First-principles data

When a neutral La vacancy (next to 6 Se) in La4SSe5 (Immm) (30-atom cell) is calculated with DFT-HSE06, the calculated maximum bandgap in the neighbourhood of the Fermi energy is 1.158 eV and the calculated energy separation between the highest filled and lowest empty states is 0.000 eV.
When a slab model of the (10-11) surface of Na$_2$Li$_2$PbSb$_2$ (film thickness ~8 Å, plane indexed on the ordered lattice, Ag replacing the outermost Li atoms) is calculated with DFT-r2SCAN, the calculated minimum vertical band gap is 0.876 eV.
We ran DFT-r2SCAN on the (110) surface of Pt3CuAl2 (P4/mmm) (4.0 Å film) and found that its γ$_{surf}$ is 1.68 J m-2.
When La$_2$FeMoCu$_2$Al$_{10}$ (C2) is calculated with MGGAC (remark: doubtful), the highest spin moment of any atom is 1.928 Bohr magnetons.
We ran DFT-PBEsol on the point defect Ge$_{C}$ (site 1 of 6) in TiMoSiC$_3$ (P3m1) (1-in-18 replacement) and found that its electronic density of states near the Fermi level (within about 0.4 eV) is 0.275 states/eV per atom.
When TiPt$_3$Si$_6$ (P3m1) is calculated with MACE-MPA-0 (machine-learned potential), the enthalpy of formation is -0.47 eV/atom.
We ran N12-SX on the (100) surface plane of YScIn$_2$N$_4$ (I-4m2) (film thickness 9.4 Å) and found that its IP is 4.08 eV.
When the point defect Si$_{As}$ (site 2 of 2) in ordered InAs$_{0.75}$Sb$_{0.25}$ (I-42m) (1-in-12 replacement) is calculated with DFT-HSE06 (remark: doubtful: it includes the strain energy of another functional's geometry), the ΔE$_{sub}$ is 1.90 eV.
We ran DFT-r2SCAN on Fe$_3$Pt (I4/mmm) and found that its lowest zone-centre optic mode frequency (negative when imaginary) is 53.68 cm-1.
We ran mBEEF on the neutral point defect V$_{Ti}$ in a sheet of Ti$_2$ZrMoTe$_8$ (24-atom host supercell) (remark: not the ground state) and found that its work function Φ is 5.49 eV.
We ran DFT-r2SCAN on the (100) surface plane of Mg$_2$Rh$_2$Si (P4/mbm) (film thickness 9.1 Å) and found that its mean nearest-neighbour distance is 2.433 Å, its film thickness (nucleus to nucleus) is 7.904 Å and its closest atom–atom distance is 2.202 Å.
Measurements on InP0.4As0.6 (alloy, F-43m) find a band gap of 0.79 eV (film, 77 K, photoluminescence). When the (100) surface plane of ordered InP$_{0.4}$As$_{0.6}$ (C2) (film thickness 14.2 Å) is calculated with HISS, the calculated minimum vertical band gap is 1.531 eV.
We ran DFT-PBEsol on the (001) surface plane of OsGa$_2$ (Fddd) (film thickness 10.9 Å) and found that its work function Φ is 4.71 eV.
When the (110) surface plane of PtCu$_4$ (I4/mmm) (film thickness 7.7 Å) is calculated with r2SCAN+SOC, the electronic density of states near the Fermi level (within about 0.2 eV) is 0.378 states/eV per atom.
When Li$_2$PdBr$_6$ (P-31m) is calculated with DFT (LDA) (remark: doubtful), the electron band mass is 1.92 mₑ.
We ran DFT-HSE06 on the point defect Bi$_{Sb}$ in BaAgSbSe$_3$ (P2$_1$/m) (1-in-4 replacement) (remark: doubtful: it includes the strain energy of another functional's geometry) and found that its ΔE$_{sub}$ is -0.49 eV.
We ran DFT-r2SCAN on InGa3Al2N6 (P31m) and found that its directional harmonic mean hole mass ⟨1/m$_h$*⟩⁻¹ is 0.529 mₑ.
When the neutral point defect V$_{Ta}$ in TaNb$_2$SiC$_4$ (P3m1) (supercell size: 32 atoms, reference: pure elements) is calculated with DFT-HSE06 (remark: doubtful: it includes the strain energy of another functional's geometry), the ΔE$_f$ is 4.23 eV.
When the (100) surface of TlAlPo2 (I4/mcm) (8.6 Å film) is calculated with DFT-HSE06, the calculated energy gap is 1.08 eV.
When Ta substituting for Ti in ZrTiMoCu (F-43m) (1 in 8) is calculated with vdW-DF2, the electronic density of states near the Fermi level (within about 0.4 eV) is 0.855 states/eV per atom.
When the point defect Y$_{Bi}$ (site 2 of 2) in GeBi$_4$Te$_7$ (P-3m1) (1-in-16 replacement) is calculated with DFT-HSE06 (remark: doubtful: it includes the strain energy of another functional's geometry), the ΔE$_{sub}$ is -3.50 eV.
We ran DFT-HSE06 on the (100) surface plane of LaRhNiSnAs (P4/nmm) (film thickness 6.4 Å) and found that its electronic density of states near the Fermi level (within about 0.2 eV) is 0.590 states/eV per atom.
When a (100) film of ZrAu2Al2 (about 8 Å thick) is calculated with DFT-HSE06, the calculated energy gap is 0.00 eV.
When the (100) surface plane of Pt$_2$Pd$_2$Ni$_5$ (C2/m) (film thickness 10.4 Å) is calculated with DFT-PBEsol, the electronic density of states near the Fermi level (within about 0.2 eV) is 1.656 states/eV per atom, the spin polarization around the Fermi energy is -65.89 % and the highest spin moment of any atom is 0.866 Bohr magnetons.
We ran r2SCAN+rVV10 on Ta2WCN2 (#1) and found that its electronic density of states near the Fermi level (within about 0.4 eV) is 0.140 states/eV per atom.
We ran DFT (LDA) on Pb substituting for Ga in Li2InGaS4 (I-4) (1 in 4) (remark: doubtful) and found that its net spin magnetic moment per cell is 0.019 Bohr magnetons and its highest spin moment of any atom is 0.002 Bohr magnetons.
We ran DFT-r2SCAN on the (10-10) surface plane of Ca$_6$Pd$_2$Ge (P-62m) (film thickness 13.4 Å) and found that its γ$_{surf}$ is 0.58 J m-2.
When CaIn$_2$Te$_2$S$_2$ (C2) is calculated with GAM (remark: doubtful: it includes the strain energy of another functional's geometry), the formation energy referenced to the I422 phases of CaIn$_2$Te$_4$ and CaIn$_2$S$_4$ is 11.88 meV per atom.
When SbSeS (Cm) is calculated with r2SCAN+D3(BJ), the mean atomic volume is 25.7 A^3/atom.
We ran DFT-HSE06 on orthorhombic EuCoO$_3$ and found that its total magnetic moment per atom is 1.20 μ_B/atom.
We ran DFT (LDA) on a neutral Si-on-Ge antisite (next to 3 Si and 1 Sn) in SnSi2Ge3 (P63mc) (36-atom cell, from the pure elements) (remark: doubtful: it includes the strain energy of another functional's geometry) and found that its ΔE$_f$ is 0.10 eV.
When Sc4RuCo (I422) is calculated with r2SCAN+rVV10, the enthalpy of formation is -0.30 eV/atom.